crystal  space group  case  functional  remark  result  experiment
Mg2Sc2Au  I4/mmm  -  PBEsol  -  formation enthalpy -0.34 eV per atom  -
C19Cr2Fe3O19Sb2  P-1  uniaxial [010] strain of -3%, laterally clamped  r2SCAN+rVV10  doubtful  harmonic mean of the directional hole effective masses 3.922 m_e  -
COSe  R3m  at a pressure of 4 GPa  HSE06+BSE  -  ground-state direct-exciton binding energy 1.879 eV; first bright exciton energy E_X 2.928 eV; refractive index at 589 nm including excitonic effects 2.138  -
Fe2AgMg3  P4/mmm  -  PBEsol  -  lowest zone-center optical phonon frequency (negative if imaginary) 77.89 1/cm  -
MnPt3Ni4  P4/mmm  -  HSE12s  not the ground state  calculated electronic band gap 0.00 eV  -
Sr3Cr2S8  R-3m  -  PBEsol  -  formation enthalpy -1.16 eV per atom  -
NiGe4  P3121  -  SevenNet-0 (machine-learned potential)  -  Voigt–Reuss–Hill shear modulus 16.68 GPa; aggregate Young's modulus Y (VRH) 46.63 GPa; C11 94.22 GPa; C12 63.00 GPa; C13 67.59 GPa; C33 105.8 GPa  -
YScO3  Pnma  under uniaxial strain of -3% in the [001] direction  GW (G0W0@r2SCAN)  doubtful: the step to a band edge, which was taken from another method's bands, may not hold here  calculated electronic band gap 6.86 eV  YScO3 (amorphous): band gap = 6.0 eV (film)
MgSn3C4N8  R-3m  -  HSE06  -  lowest zone-center optical phonon frequency (negative if imaginary) -168.3 1/cm  -
In3Ag2Co2Sb3  P3m1  under uniaxial strain of -2.4% in the [1-100] direction  HSE06  -  calculated electronic band gap 0.00 eV  -
CO2  Pa-3  at a pressure of 2 GPa  r2SCAN+D3(BJ)  -  cell volume per atom 12.1 Å³/atom  CO2 (Pa-3) at ambient pressure: volume = 14.82 Å³/atom (150 K, diffraction)
Hf2FePtSb2  I-42d  -2.4% biaxial strain in the (001) plane  r2SCAN  -  harmonic mean of the directional hole effective masses 1.412 m_e; total energy per atom referenced to zero strain 21.41 meV per atom; mean biaxial stress (tension positive) -7.415 GPa  -
V5Te4  I4/m  at a pressure of 3 GPa  BEEF-vdW  doubtful  total magnetic moment per atom 0.43 μB per atom  -
CrAu3  Pm-3m  -2% biaxial strain in the (001) plane  PBEsol  -  electronic density of states near the Fermi level (within about 0.2 eV) 0.437 states/eV per atom; Fermi-surface average of v_F 5.209 10⁵ m/s; spin polarisation near the Fermi level 5.81 %; largest local magnetic moment (spin contribution) 3.674 Bohr magnetons; M_orb for the most magnetic atomic species -0.027 Bohr magnetons; mean biaxial stress (tension positive) -2.313 GPa  -
HfTiAsSb  P63mc  -  r2SCAN  -  electronic density of states near the Fermi level (within about 0.4 eV) 0.636 states/eV per atom  -
MgBeZn2O4  I-42m  -  PBEsol  -  m_e* 0.29 m_e  -
Co2MnPd  P4/nmm  -  MS1  -  total magnetic moment per atom 1.49 μB per atom  -
AuZnAs  P-43m  -  r2SCAN  -  density ρ 9.636 g/cm^3; average nearest-neighbor distance 2.645 angstrom; length of lattice vector a 6.149 angstrom  -
Ni2O3  Ia-3  -  LAK  -  total magnetic moment per atom 0.40 μB per atom  -
ScMnAsO  P4/nmm  +−+− spin arrangement  SCAN+rVV10  -  largest local magnetic moment (spin contribution) 3.497 Bohr magnetons  -
Y4STe5  C2/m  -  MACE-MPA-0 (machine-learned potential)  -  lowest zone-center optical phonon frequency (negative if imaginary) 44.00 1/cm  -
Hf2MoCo6Al3  P4/mmm  -  PBEsol  doubtful  electronic density of states near the Fermi level (within about 0.4 eV) 0.690 states/eV per atom; largest local magnetic moment (spin contribution) 1.191 Bohr magnetons  -
Ti8SiC3  R-3m  -  r2SCAN+rVV10  -  electronic density of states near the Fermi level (within about 0.4 eV) 0.657 states/eV per atom  -
SrPbO3  R-3c  in the unit cell of SrTiO3  LDA+U+SOC  -  calculated direct gap E_g,dir 1.442 eV  unstrained SrPbO3 (Pnma): band gap = 1.76 eV (optical)